First-principles data

According to PBEsol, Ti$_3$Ta$_2$NbV$_3$Ru$_3$ (Cmm2) has a calculated band gap of 0.00 eV. According to r2SCAN, Al1 Cr1 H6 (R-3) has a lowest optical phonon frequency at Γ (imaginary shown as negative) of 278.8 1/cm. According to PBEsol, Zr$_2$N (R$\bar{3}$m) has an atomic volume of 15.9 Å³ per atom. According to HISS, titanium arsenide (P$\bar{6}$m2) has an atomic volume of 17.2 Å³ per atom. According to PBEsol, LaMn$_2$AlGaB (P4mm) has a density of electronic states g(E) within roughly 0.2 eV on either side of the Fermi level of 0.617 states/eV per atom, a spin polarization near E$_F$ of -50.35 %, a Hill-averaged shear modulus G$_H$ of 90.49 GPa, a modulus of elasticity (Hill average) of 218.9 GPa, an elastic modulus C$_{11}$ of 290.4 GPa and an elastic modulus C$_{12}$ of 65.28 GPa. Experimentally, VB2 (P6/mmm) has a band gap of 0 eV (a metal, no gap). At the HSE06 level, vanadium diboride (P6$_3$/mmc) shows a calculated band gap of 0.00 eV. According to HISS, Ni$_2$RhAl (P4/mmm) (on the lattice of Pt2RhAl) has a lowest optical phonon frequency at Γ (imaginary shown as negative) of 141.4 1/cm. According to vdW-DF-cx, Ag$_2$CuAuGa$_8$ (I4/mmm) has a density of electronic states g(E) within roughly 0.4 eV on either side of the Fermi level of 0.308 states/eV per atom. According to HSE06, NbMoNi$_4$Si$_6$ (Pm) has a calculated band gap of 0.00 eV. According to HSE06, Sr$_4$CaCdO$_6$ (C2/m) has a frequency of the highest optical mode at Γ in the computed cell of 470.0 1/cm and a ΔH$_{mix}$ relative to Sr$_2$CdO$_3$ (P$\bar{3}$m1) and Sr$_2$CaO$_3$ (P$\bar{3}$m1) of 0.193 meV atom⁻¹. At the HSE06+D3(BJ) level, HfSn$_2$Te$_6$ (P$\bar{3}$m1) (+1% biaxial strain in the (0001) plane) shows a calculated band gap of 0.00 eV. According to LDA, B2 InLa has a density of electronic states g(E) within roughly 0.2 eV on either side of the Fermi level of 0.574 states/eV per atom and a mean Fermi velocity ⟨v$_F$⟩ of 3.236 10⁵ m/s.